With rev-vdW-DF2, we obtain for Ge3SbO4F3 (R3, rhombohedral) a formation energy of -1.62 eV per atom. Calculations on Mg2HgSe2Te (Cm, monoclinic) with WC yield a formation energy of -0.81 eV per atom. Calculations on VSi2C3 (Cmc2_1, orthorhombic) (Cmc21 chemical order, 44% hetero-pairs) with SevenNet-l3i5 (machine-learned potential) yield a formation energy of -0.05 eV per atom. Calculations on CdZnSSe (R3m, rhombohedral) with r2SCAN meta-GGA yield a formation energy of -0.81 eV per atom. Calculations on GeSb4STe6 (P-3m1, trigonal) with DFT-LDA (remark: doubtful: it includes the strain energy of another functional's geometry) yield a formation energy of -0.14 eV per atom. Calculations on Co4Al3Si (P4/mmm, tetragonal) with DFT (PBEsol) yield a formation energy of -0.64 eV per atom. With PET-OMAD-S (machine-learned potential), we obtain for Cu3AsS4 (Pmc21) a formation energy of -0.19 eV per atom. In the lab, Cu3AsS4 (Pmn21) shows a formation enthalpy of -172.2 kJ/mol (powder, 298 K, EMF). With r2SCAN meta-GGA, we obtain for SrGaB2O6 (R-3, rhombohedral) a formation energy of -2.46 eV per atom. With r2SCAN meta-GGA, we obtain for La5Ag4Si (P4/mmm, tetragonal) a formation energy of -0.35 eV per atom. Calculations on K2RuF6 (P-3m1, trigonal) with r2SCAN meta-GGA yield a formation energy of -2.59 eV per atom. With SevenNet-0+D3(BJ) (machine-learned potential), we obtain for zinc tin nitride (R3m, rhombohedral) (initial symmetry: Cm (No. 8)) a formation energy of -0.01 eV per atom. With HSE06 hybrid DFT, we obtain for Ca5In4Sn (P4/mmm, tetragonal) a formation energy of -0.51 eV per atom. Calculations on PtAg3Ga4 (R3, rhombohedral) with r2SCAN meta-GGA yield a formation energy of -0.10 eV per atom. With r2SCAN+SOC, we obtain for GeBi2S2Te2 (Imm2, orthorhombic) (remark: doubtful: it includes the strain energy of another functional's geometry) a formation energy of -0.11 eV per atom. With DFT (PBEsol), we obtain for Ga5Al2As4Bi3 (R3m, rhombohedral) a formation energy of -0.10 eV per atom. With DFT (PBEsol), we obtain for Mg3S2Se (R3m, rhombohedral) a formation energy of -1.35 eV per atom. With MACE-MPA-0 (machine-learned potential), we obtain for CoCu4Al2 (I4mm, tetragonal) a formation energy of 0.03 eV per atom. With SevenNet-0 (machine-learned potential), we obtain for HfNiSi2 (Pmn2_1, orthorhombic) a formation energy of -0.60 eV per atom. Calculations on TlPtSbO6 (P312, trigonal) with vdW-DF2 (remark: doubtful: it includes the strain energy of another functional's geometry) yield a formation energy of -0.84 eV per atom. Calculations on TaPb2 (Fddd, orthorhombic) with PET-OMAD-S (machine-learned potential) yield a formation energy of 0.27 eV per atom. Calculations on Sn2Ge3Te5 (Immm, orthorhombic) with DFT (PBEsol) yield a formation energy of -0.15 eV per atom. Calculations on Pt2Pb5 (R-3m, rhombohedral) with MACE-MPA-0 (machine-learned potential) yield a formation energy of -0.12 eV per atom. Calculations on Zr4N3 (C2/m, monoclinic) with RPA@r2SCAN yield a formation energy of -1.63 eV per atom. With DFT (PBEsol), we obtain for Zr2WCo3AlGe2 (Pm, monoclinic) a formation energy of -0.42 eV per atom. With DFT (PBEsol), we obtain for CoRh (Pnma) a formation energy of 0.07 eV per atom. With DFT (PBEsol), we obtain for Ag3In4 (C2/m) a formation energy of 0.00 eV per atom. Calculations on Ba6ZrO8 (Fm-3m) with DFT (PBEsol) yield a formation energy of -2.87 eV per atom. With MACE-MPA-0 (machine-learned potential), we obtain for FeRh2Al3 (P4/mmm, tetragonal) a formation energy of -0.86 eV per atom. Calculations on C2MgN2Se2 (P2_1/c, monoclinic) with HSE06+D3(BJ) (remark: doubtful: it includes the strain energy of another functional's geometry) yield a formation energy of -0.03 eV per atom. With r2SCAN meta-GGA, we obtain for PtNi7 (P-6m2) (remark: doubtful: it includes the strain energy of another functional's geometry) a formation energy of 0.01 eV per atom. With r2SCAN+rVV10, we obtain for CrTeBr (C2/m, monoclinic) a formation energy of -0.84 eV per atom. With MACE-MPA-0 (machine-learned potential), we obtain for CuPtO3 (Cmmm, orthorhombic) a formation energy of -0.66 eV per atom.